Q: What does DFT-r2SCAN give for the (001) surface of Mg2AsN3 (space group Cmc21) (remark: may be polar)?
A: The surface energy γ is 1.79 J/m2.

When Mn2RhSn (I-4m2) is measured, the ordered moment is 3.47 μB (inverse tetragonal Heusler, for Mn, 1.8 K, powder neutron diffraction) and the saturation moment per atom is 0.4925 μB (inverse tetragonal Heusler, 1.8 K, SQUID magnetometry).
Q: What does DFT-r2SCAN give for tetragonal Mn2RhSn (space group I-4m2)?
A: The maximum local magnetic moment is 3.88 μ_B, the net magnetization is 0.00 T, the absolute value of the spin polarization at E_F is 0.00 % and the energy gain of the FM state over the most stable alternative spin configuration is -136 meV per magnetic atom.

Task: estimate the the RPA on the volume (on r²SCAN's orbitals) result for CaCo₂H₆ (space group Pmma).
Answer: equilibrium volume V_0 within the random phase approximation (RPA) 7.75 A^3/atom

Task: estimate the DFT-r2SCAN result for a TiReSi(202̄1) slab (space group P6̄2m).
Answer: surface energy γ 2.88 J/m2

Q: What does r²SCAN+rVV10 give for an InTeS(110) slab (space group P2₁/c)?
A: The VBM depth below vacuum is 5.05 eV.

Q: What does DFT-HSE06 give for K₃O(NO₂) (space group I4cm)?
A: The theoretical lowest direct bandgap is 1.39 eV.

Task: estimate the PBEsol+DMFT at 600 K with a fixed double counting, paramagnetic result for Mn₁₃Fe₂ (space group P1̄).
Answer: band gap of the paramagnetic state from DMFT 0.0 eV, largest equal-time local moment along one axis in DMFT 3.57 μ_B and largest screened local moment along one axis from paramagnetic DMFT 3.35 μ_B

Task: estimate the r²SCAN+U result for n = 3 Ruddlesden-Popper Ca₄Ti₃O₁₀.
Answer: D_calc 3.87 g/cm3 and energy relative to competing phases 6 meV per atom

Task: estimate the r²SCAN+U+rVV10 result for Na4CuO3 (space group Cc).
Answer: B_0 54 GPa

Q: What does r²SCAN+U give for delafossite AgFeO₂ (space group R3̄m)?
A: The maximum local magnetic moment is 4.01 μ_B, the net magnetization is 0.00 T and the energy gain of the FM state over the most stable alternative spin configuration is -12 meV per magnetic atom.

Task: estimate the DFT-r2SCAN result for Cu₃ScSe₃ (space group R3̄).
Answer: G-modulus 33 GPa and tensile modulus 86 GPa

Q: What does r²SCAN+U give for LiCr₂Mo₃O₁₂ (space group P2₁/c)?
A: The maximum local magnetic moment is 2.47 μ_B, the net magnetization is 0.00 T and the energy gain of the FM state over the most stable alternative spin configuration is -9 meV per magnetic atom.